Calculated properties

When La2Pt4Si3Ta (P-4m2) is calculated with r2SCAN, the density is 11.58 g/cm³, the mean distance to the nearest neighbour is 2.650 Å, the lattice constant a is 4.317 Å, the lattice constant c is 10.19 Å and the mean distance from the La site to its 16 nearest neighbours is 3.314 Å.

When PtS8Sn2Ti (Cm) is calculated with HSE06, the calculated smallest direct gap is 1.086 eV.

We ran PBEsol on Pd7Al (I4/mmm) and found that its density of states within about 0.2 eV of the Fermi level is 1.127 states/eV per atom.

We ran HSE06 on Mn2MoN (R3m) (+2% biaxial strain in the (11-20) plane) and found that its calculated band gap is 0.00 eV.

We ran r2SCAN+D3(BJ) on C4H4GaI3N2 (P-1) (+1.6% biaxial strain in the (001) plane, other dimensions held) (remark: doubtful) and found that its hole mass (harmonic mean over directions) is 2.317 m_e.

When C7H6N2 (P21) at ambient pressure is measured, the volume is 9.55 Å³/atom (110 K, diffraction). We ran PET-OMAD-S+D3(BJ) (machine-learned potential) on C7H6N2 (P2_1) (at 0.5 GPa) and found that its volume is 8.6 Å³ per atom.

We ran PBEsol on Cd2Pb3S5 (I4/mmm) (-1.5% biaxial strain in the (100) plane) and found that its calculated band gap is 0.29 eV.

When CoAgSn6 (R-3) is calculated with HSE06, the lowest optical phonon at the zone centre (negative if imaginary) is 31.08 cm⁻¹.

When Al3IrTa2 (P6_3/mmc) (at 16 GPa) is calculated with WC, the calculated band gap is 0.00 eV.

We ran HSE06 on ordered Ga0.8Al0.2P0.4As0.6 (Imm2) (-2.4% biaxial strain in the (010) plane) and found that its calculated band gap is 1.65 eV.

We ran HSE06 on Al8As3Sb5 (R3m) (R3m order with 25% unlike pairs) and found that its formation energy is -0.38 eV per atom.

We ran PBEsol+DMFT on Hf2Se10SnV2 (P-3m1) and found that its calculated band gap is 0.00 eV.

We ran r2SCAN on ordered W0.25Mo0.75O2 (Immm) and found that its volume is 11.1 Å³ per atom.

When O9Pb3RuTiZr (Amm2) is calculated with MACE-MPA-0 (machine-learned potential) (remark: without LO-TO splitting), the highest zone-center phonon frequency is 738 cm⁻¹.

We ran MACE-MPA-0 (machine-learned potential) on ZnCuHf2O6 (R3) and found that its lowest optical phonon at the zone centre (negative if imaginary) is 96.96 cm⁻¹.

We ran MACE-MPA-0 (machine-learned potential) on Pb4Se5Sn (R-3m) and found that its volume is 29.7 Å³ per atom.